r²SCAN predicts that tetragonal CuAu2O4 [P4/m] has a net magnetic moment of 0.00 μB/atom.

r²SCAN gives orthorhombic cerium tantalum nitride (CeTaN3) [Pnma] a volume of 12.6 Å³/atom.

HSE gives rhombohedral Tl2BaTe2 [R-3m] a calculated band gap of 1.78 eV.

r²SCAN predicts that Ba4Mn3NbO12 [R-3m] has a largest atomic moment of 2.96 μB and a magnetisation of 0.44 T.

r²SCAN gives PtCuAl [P2/m] a calculated band gap of 0.00 eV.

PBEsol+DMFT at 1200 K with a fixed double counting predicts that Co8H [P-3m1] (double counting: fixed, kelvin: 1200) has a magnetic ions' share of the states at the poorer edge of the gap by DMFT, taken as 0 if there is no gap or a wide band sets it of 0.0 %.

r2SCAN+U predicts that cubic perovskite SrFeO3 [Pm-3m] has a bulk modulus of 165 GPa. When it is measured, the bulk modulus is 146 GPa.

r2SCAN+rVV10 gives monoclinic sodium trifluoroberyllate (NaBeF3) [P2_1/c] a volume of 10.4 Å³/atom.